r2SCAN meta-GGA predicts that Ni$_{3}$Ge$_{2}$ (space group Pmmn) has a slope of wavenumber versus pressure for the highest mode at the Brillouin zone centre of 3.89 cm⁻¹ per GPa, a mode Grüneisen parameter γ$_{i}$ for the highest zone-centre optical mode of 2.13, a pressure-induced shift rate of the highest-frequency Raman peak of 3.89 cm⁻¹ per GPa, a minimum Grüneisen parameter of zone-center modes above 50 cm⁻¹ of 0.18, a bulk modulus K under hydrostatic loading of 174 GPa and a frequency of the highest optical mode at q = 0 neglecting LO–TO splitting of 319 1/cm. r2SCAN+U predicts that Ti$_{2}$VO$_{6}$ (space group Pmn2$_{1}$) has an average volume per atom of 10 A^3/atom. r2SCAN meta-GGA gives Sc$_{2}$Zr$_{6}$TiC$_{9}$ (space group P-31m) a magnetization M of 0.0 μB/atom. r2SCAN meta-GGA gives ZnBe$_{2}$Te$_{3}$ (space group Cmc2$_{1}$) a K$_{0}$ of 56 GPa. r2SCAN meta-GGA predicts that BaLaVMoO$_{6}$ (space group F-43m) has a solar-weighted absorptance of a planar surface of 65 %, a visible light transmittance of a film 200 nm thick of 1 %, a LSPR quality factor −ε′/ε″ (λ = 555 nm) of 0.00 and a R(555 nm) of 20 %. r2SCAN meta-GGA predicts that Tl2SiO3 (space group Cmc21) has a formation energy of -1.9 eV/atom. Measurements on Tl2SiO3 (phase not stated) find a formation enthalpy of -1.915 eV/atom (298 K). a learned potential, harmonic, on a structure that the potential relaxed and DFT didn't gives Co$_{5}$Ge$_{2}$B (space group I4/mcm) a lowest Γ-point optical phonon frequency from a machine-learned potential (negative if imaginary) of 74 1/cm, a highest zone-centre mode wavenumber from an ML force field neglecting LO/TO splitting of 487 1/cm, a MLIP-predicted frequency of the softest cell-doubling mode (negative for an unstable mode) of 21 1/cm, a MLIP minimum phonon frequency ω$_{min}$ (negative if imaginary, otherwise 0) of 0 1/cm, a highest phonon frequency from a machine-learned interatomic potential of 487 1/cm and a first moment of the normalised phonon DOS from a machine-learned potential of 225 1/cm. r2SCAN+rVV10 predicts that Sr6Nb7O21 (space group R-3) has a polarization contrast in reflectance at 633 nm of 2 points. r2SCAN meta-GGA predicts that Sc$_{6}$WO$_{12}$ (space group R-3) has an average volume per atom of 11 A^3/atom. When it is measured, the volume is 11.66 Å³/atom (diffraction). r2SCAN meta-GGA predicts that ordered W$_{0.75}$Mo$_{0.25}$Os (space group P-6m2) has a magnetization M of 0.0 μB/atom. r2SCAN meta-GGA predicts that LiPd2Cu2 (space group I4/mmm) has a shear modulus of elasticity of 39 GPa and a modulus of elasticity in tension of 105 GPa. r2SCAN+U predicts that CuCo$_{2}$AuO$_{4}$ (space group R-3m) has a shear modulus of elasticity of 77 GPa and a modulus of elasticity in tension of 206 GPa. r2SCAN meta-GGA gives Ti2Be3Si (space group R-3m) a magnetization M of 0.0 μB/atom. r2SCAN meta-GGA predicts that Nd$_{2}$Zn$_{6}$PbGe$_{2}$ (space group Amm2) has a crystal density of 7.91 g cm⁻³, an energy above the convex hull of competing phases of 83 meV atom⁻¹ and a DOS at E$_{F}$ of 0.16 per eV per atom. GGA-PBEsol gives RhTe2 (space group Pnma) a calculated electronic band gap of 0.0 eV. As measured, RhTe2 (Pa-3) has a band gap of 0 eV (a metal, no gap). HSE06 hybrid DFT predicts that NbF$_{4}$ (space group I4/mmm) has a calculated electronic band gap of 2.5 eV. r2SCAN meta-GGA gives the (100) surface of Hf5Zr7N16 (space group Amm2) a surface energy per unit area of 1.4 J/m². r2SCAN+rVV10 predicts that LaOTe$_{2}$ (space group Cmcm) has a net transport spin polarization along the majority-spin direction of 0.00 %, an RMS Fermi velocity v$_{F}$,rms of 15.89 10⁵ m/s, a minimum plasma frequency over all directions of 0.24 eV, a resistivity × mean free path (ρλ) of 17.5 10⁻¹⁶ Ω m², a ρ × λ (best axis) of 11.3 10⁻¹⁶ Ω m² and a largest plasma energy ħω_p along any direction of 8.60 eV. HSE06 hybrid DFT predicts that Ca3Al2C2O2 (space group R-3m) has a calculated electronic band gap of 2.0 eV. HSE06 hybrid DFT gives Au$_{6}$SnGe$_{3}$Si$_{6}$P$_{12}$ (space group R3m) a calculated minimum direct energy gap of 0.68 eV. r2SCAN meta-GGA predicts that LaPd$_{4}$Au (100) (space group F-43m) has a vacuum work function of 4.5 eV. an optimally tuned hybrid (PBE-based, with a spin-orbit correction) predicts that VTcN$_{4}$H$_{4}$ (space group Pbcm) has a calculated smallest vertical gap minus fundamental gap at the optimally tuned hybrid level of 0.17 eV. HSE06 hybrid DFT gives BaHfS$_{3}$ (space group Pnma) a calculated electronic band gap of 2.0 eV. r2SCAN+rVV10 gives CuAu-type In$_{0.5}$Ga$_{0.5}$As a maximum directional lattice thermal conductivity at 300 K from the Boltzmann transport equation with r2SCAN of 21.80 W/(m K).